rhombohedral BaAl2HfO6 [#155]; PBEsol; mean atomic volume: 11 Å^3/atom
hcp silver; PBE; mean atomic volume: 18 Å^3/atom [lab value: volume = 17.81 Å³/atom (diffraction)]
CsSnBrCl2 [P4/mmm]; PBE; mean atomic volume: 37 Å^3/atom
tetragonal Sr2ZrTiO6 [#99], P = 4 GPa; PET-MAD-S 1.6 (machine-learned potential); mean atomic volume: 13 Å^3/atom
CaPbHf2O6 [P4/mmm]; MACE-MPA-0 (machine-learned potential); mean atomic volume: 14 Å^3/atom
tetragonal CuAl5 [#123]; PBEsol; mean atomic volume: 15 Å^3/atom
orthorhombic SnGeO4 [#65], -1.5% axial strain in the [010] direction; PBE; mean atomic volume: 11 Å^3/atom
tetragonal RbZr2PCl6 [#123]; PBEsol; mean atomic volume: 25 Å^3/atom
tetragonal CaAu2Se4 [#88]; LDA; mean atomic volume: 23 Å^3/atom
orthorhombic Hf2ZrTiO8 [#21], -0.8% axial strain in the [001] direction; PET-OMAD-S (machine-learned potential); mean atomic volume: 13 Å^3/atom
SnGe2SiO8 [Pmmm], +1.5% biaxial strain in the (001) plane; rigid-ion Morse (force field); mean atomic volume: 10 Å^3/atom
tetragonal Ba2TiSnO6 [#123]; rigid-ion Morse (force field); mean atomic volume: 13 Å^3/atom
WMoN2 [P3m1]; PET-OMAD-S (machine-learned potential); mean atomic volume: 10 Å^3/atom
monoclinic lithium metatitanate; PET-MAD-S 1.6 (machine-learned potential); mean atomic volume: 9 Å^3/atom [lab value: volume = 8.86 Å³/atom (diffraction)]
tetragonal CdHgBr4 [#115], (001) in-plane biaxial strain of -1%; PBE+D3(BJ); mean atomic volume: 33 Å^3/atom
Ti4CN3 [Pmmm], at 6 GPa; MACE-MPA-0 (machine-learned potential); mean atomic volume: 9 Å^3/atom